Simulation summary

| compound | space group | system | method | result | observed |
|---|---|---|---|---|---|
| anatase TiO2 | I41/amd | at 7.5 GPa | PET-OMAD-S (machine-learned potential) | arithmetic mean of the Voigt and Reuss shear moduli 55.61 GPa; aggregate Young's modulus Y (VRH) 152.4 GPa; C<sub>11</sub> 420.9 GPa; C<sub>12</sub> 151.2 GPa; C<sub>13</sub> 156.6 GPa; C<sub>33</sub> 180.4 GPa | TiO2 (phase not stated) at ambient pressure: shear modulus 115 GPa, Young's modulus 283 GPa (298 K, isotropic average from single-crystal elastic constants) |
| PdRu<sub>3</sub> | Pm-3m, no. 221 | - | GGA-PBE | average DOS within approximately ±0.4 eV of the Fermi level 1.277 states/eV per atom; arithmetic mean of the Voigt and Reuss shear moduli 158.9 GPa; aggregate Young's modulus Y (VRH) 398.9 GPa; frequency of the highest optical mode at Γ in the computed cell 206.5 cm⁻¹; alloy formation energy referenced to the Fm-3m phases of palladium and ruthenium 145.8 meV per atom; Poisson's ratio (Voigt–Reuss–Hill average) 0.256 | - |
| LiZnN | F-43m | +1.5% biaxial strain in the (111) plane | DFT-LDA | strain energy 3.653 meV per atom; mean in-plane stress σ<sub>∥</sub> (positive = tensile) 4.168 GPa | - |
| WV | Pm-3m, no. 221 | - | GGA-PBEsol | cell volume per atom 14 Å³ per atom | - |
| C15 Zn<sub>2</sub>Zr | Fd-3m, no. 227 | uniaxially strained by -1% along [001] | DFT-LDA | cell volume per atom 16 Å³ per atom | unstrained Zn2Zr (Fd-3m): volume 16.86 Å³/atom (diffraction) |
| Al<sub>5</sub>RhW<sub>2</sub> | P4/mmm, no. 123 | - | PET-MAD-S 1.6 (machine-learned potential) | cell volume per atom 15 Å³ per atom | - |
| Ta | Im-3m | - | GGA-PBEsol | C<sub>44</sub> 77.15 GPa; Poisson's ratio (Voigt–Reuss–Hill average) 0.349; longitudinal sound speed in the polycrystalline material 4.225 km/s; transverse acoustic velocity v<sub>T</sub> in polycrystalline form 2.036 km/s; Debye temperature Θ<sub>D</sub> from the average sound velocity 261.4 K | C44 82.5 GPa (at 25 °C, by ultrasonic pulse superposition, on a single crystal), Poisson's ratio 0.342 (bcc, 298 K), longitudinal speed of sound 4.14 km/s, transverse speed of sound 2.03 km/s, Debye temperature 247 K (bcc, 0 K) |
| AlScN<sub>2</sub> | P3m1, no. 156 | under biaxial strain of +2.4% in the (0001) plane | DFT-LDA | calculated electronic band gap 2.8 eV | - |
| cristobalite-type BPO<sub>4</sub> | - | - | PET-OMat-S (machine-learned potential) | average lattice thermal conductivity at 300 K 47.59 W m-1 K-1; in-plane (⊥ c) lattice thermal conductivity at 300 K 50.17 W m-1 K-1; lattice thermal conductivity κ<sub>L</sub> along c at 300 K 42.44 W m-1 K-1; mean phonon thermal conductivity κ<sub>ph</sub> at 300 K, excluding phonon-isotope scattering 47.81 W m-1 K-1 | - |
| B<sub>3</sub>N<sub>2</sub>P | I-4m2, no. 119 | under biaxial strain of +2% in the (100) plane | PBEsol on HSE06 bands with spin–orbit coupling | direction-averaged μ<sub>e</sub> at 300 K 397.1 cm² V⁻¹ s⁻¹; electron mobility at 300 K averaged over directions in the strained plane 399.8 cm² V⁻¹ s⁻¹; cross-plane electron mobility (normal to the strained plane, 300 K) 391.6 cm² V⁻¹ s⁻¹; isotropically averaged hole mobility (T = 300 K) 84.42 cm² V⁻¹ s⁻¹; average hole mobility in the strained plane at 300 K 7.377 cm² V⁻¹ s⁻¹; p-type carrier mobility at 300 K, perpendicular to the plane of applied strain 238.5 cm² V⁻¹ s⁻¹ | - |
| Al<sub>2</sub>Mo<sub>3</sub>Ti<sub>3</sub> | R32, no. 155 | - | PET-OMat-S (machine-learned potential) | C<sub>44</sub> 74.20 GPa; Poisson's ratio (Voigt–Reuss–Hill average) 0.318; longitudinal sound speed in the polycrystalline material 6.032 km/s; transverse acoustic velocity v<sub>T</sub> in polycrystalline form 3.115 km/s; Debye temperature Θ<sub>D</sub> from the average sound velocity 413.5 K | - |
| Li | Im-3m, no. 229 | (111) biaxial strain, ε<sub>∥</sub> = -2.25%, ε<sub>⊥</sub> = 0 | GGA-PBE | product of resistivity and electron mean free path in the ab plane 9.091 10⁻¹⁶ Ω m²; c-axis resistivity scaling figure of merit (ρ<sub>0λ</sub>) 9.215 10⁻¹⁶ Ω m² | - |